Computed values

- Si7Ge in Cm, monoclinic, aluminum replacing silicon (Al(Si)) (site 5 of 7), with 7.14% aluminum: DFT-r2SCAN lattice parameter a 14.52 Å, b 3.862 Å, c-axis length 6.653 Å, avg. dopant–NN distance (4 neighbors) 2.430 Å, change in average atomic volume 1.614 %
- K4ZnP2 in R-3m: DFT-PBEsol lattice parameter a 5.577 Å, c-axis length 25.91 Å, mass density 2.025 g/cm3, mean nearest-neighbour distance 2.809 Å, minimum nearest-neighbour distance 2.195 Å; vs measured: a = 5.664 Å (single crystal, single-crystal X-ray diffraction)
- GeSi3 in R3m, rhombohedral: DFT-PBEsol lattice parameter a 3.879 Å, c-axis length 19.00 Å
- HfNb3Al2C2 (hafnium niobium aluminum carbide) in P3m1, trigonal, scandium replacing niobium (Sc(Nb)) (site 2 of 3), 1-in-12 replacement: DFT-PBE lattice parameter a 3.151 Å, c-axis length 14.15 Å, avg. dopant–NN distance (3 neighbors) 2.258 Å, change in average atomic volume 0.647 %
- InGaSb2 in P3m1, Pb substituting for In, 1 in 9: DFT-r2SCAN lattice parameter a 4.500 Å, c-axis length 7.396 Å, avg. dopant–NN distance (4 neighbors) 2.920 Å, change in average atomic volume 1.105 %
- SrCuSb in P63/mmc: DFT-PBEsol lattice parameter a 4.463 Å, c-axis length 8.709 Å, mass density 6.034 g/cm3, mean nearest-neighbour distance 2.842 Å, minimum nearest-neighbour distance 2.577 Å; vs measured: a = 4.52, c = 8.81 Å (single crystal, single-crystal X-ray photographs)
- Au2SnTe3 (gold tin telluride) in Imm2, orthorhombic: DFT-PBEsol lattice parameter a 4.554 Å, b 13.40 Å, c-axis length 6.264 Å, mass density 7.780 g/cm3, mean nearest-neighbour distance 2.710 Å, minimum nearest-neighbour distance 2.682 Å
- BiSb3SeTe5 in Cm, monoclinic: r2SCAN+D3(BJ) lattice parameter a 7.393 Å, b 4.269 Å, c-axis length 20.55 Å